Computed values

GeSn5C2 (R3m, rhombohedral) / HSE12s / density of states within about 0.2 eV of the Fermi level: 0.227 states/eV per atom
W4MoN5 (P-6m2) / MACE-MPA-0 (machine-learned potential) / lowest optical phonon at the zone centre (negative if imaginary): 72.56 cm⁻¹
Nb4RuAlN2 (P-6m2) / GGA-PBEsol / lowest optical phonon at the zone centre (negative if imaginary): 62.03 cm⁻¹ / resistivity from phonons at 300 K (in the basal plane): 47.62 μΩ cm / resistivity from phonons at 300 K (along c): 164.0 μΩ cm / electron-phonon coupling constant λ: 0.748 / electrons' mean free path at 300 K: 2.805 nm
alpha-oxygen, under 3 GPa / r2SCAN+D3(BJ) / lowest optical phonon at the zone centre (negative if imaginary): 31.68 cm⁻¹
AsNO (P32, trigonal) / HSE / theoretical band gap: 3.89 eV
SnSi2 (P2/m) / r²SCAN (remark: without LO-TO splitting) / highest zone-center phonon frequency: 458 cm-1
Ti4TaV3Mn2 (Amm2, orthorhombic) / HSE / theoretical band gap: 0.00 eV
Cs4Au2SbAs (Amm2, orthorhombic) / PET-OMat-S (machine-learned potential) / shear modulus (Hill average): 4.00 GPa / Young's modulus (Hill average): 10.91 GPa / Poisson's ratio (Hill average): 0.365 / longitudinal speed of sound in a polycrystal: 1.829 km/s / transverse speed of sound in a polycrystal: 0.843 km/s / elastic Debye temperature: 81.72 K
Al3SbSe2 (Immm, orthorhombic), under 0.5 GPa / r²SCAN / lowest optical phonon at the zone centre (negative if imaginary): -62.49 cm⁻¹
Mg6TeS5 (Cm, monoclinic) / LDA (remark: doubtful: it includes the strain energy of another functional's geometry) / formation energy: -1.38 eV/atom
Ti2NbC2 (C2/c, monoclinic) / HSE (remark: doubtful: it includes the strain energy of another functional's geometry) / formation energy: -0.83 eV/atom
Mg4ZnO5 (I4/m, tetragonal) / GGA-PBEsol / elastic Debye temperature: 797.6 K
orthorhombic antimony triselenide (Pnma, orthorhombic) / PET-OMat-S+D3(BJ) (machine-learned potential) (remark: without LO-TO splitting) / highest zone-center phonon frequency: 214 cm-1; vs observed: highest zone-centre phonon 213.3 cm⁻¹ (orthorhombic Pbnm, single crystal, Raman spectroscopy)
Au7Cu (Fm-3m, cubic) / vdW-DF3-opt1 / bulk modulus: 164 GPa
MnIn (P6/mmm) / LDA / density of states within about 0.2 eV of the Fermi level: 1.007 states/eV per atom / largest spin moment on one atom: 0.000 μB / spin polarisation near the Fermi level: -61.73 %
Rb2Li2CaZnSe4 (C222, orthorhombic), strained +2.25% in shear between [010] and [001] / GGA-PBEsol (remark: without LO-TO splitting) / highest zone-center phonon frequency: 400 cm-1